DFT results

1. tetragonal Pt2NiAl in No. 123, (221) slab: DFT-r2SCAN E_surf 2.07 J m-2
2. monoclinic phosphorus trioxide (P2O3) in No. 4, (100) slab: r2SCAN+rVV10 (remark: perhaps lowered by a distortion) E_surf 0.91 J m-2
3. orthorhombic BaSi2O2N2 in No. 60: DFT-HSE06 theoretical E_g^dir 4.43 eV, theoretical E_g (with SOC) 4.44 eV; vs experiment: BaSi2O2N2 (phase not stated): band gap = 6.6 eV
4. orthorhombic niobium pentoxide (Nb2O5) in No. 62: DFT-r2SCAN V/N 14.0 A^3/atom; vs experiment: Nb2O5 (C2/c): volume = 11.91 Å³/atom (diffraction)
5. tetragonal Y3SiTe2 in No. 139: r2SCAN+rVV10 V/N 27.9 A^3/atom
6. orthorhombic CaZr2N3 in No. 71: r2SCAN+rVV10 V/N 12.6 A^3/atom
7. monoclinic MoRe7Al4 in No. 10: DFT-r2SCAN average vacancy-set energy 2.60 eV
8. MgBe6N4 in R-3m: DFT-r2SCAN ΔE_f -0.84 eV atom⁻¹
9. CaCdO2 in R-3m: DFT-r2SCAN ΔE_f -2.25 eV atom⁻¹
10. Hf10PdC8S4 in P2/m: DFT-r2SCAN modulus of rigidity (G) 70 GPa, tensile modulus 184 GPa
11. tetragonal NaHf2Ta2Al13Si in No. 129: DFT-PBEsol magnetic moment 0.00 Bohr magnetons per atom
12. orthorhombic Zn2(NH2)F3 in No. 17: HSEsol magnetic moment 0.00 Bohr magnetons per atom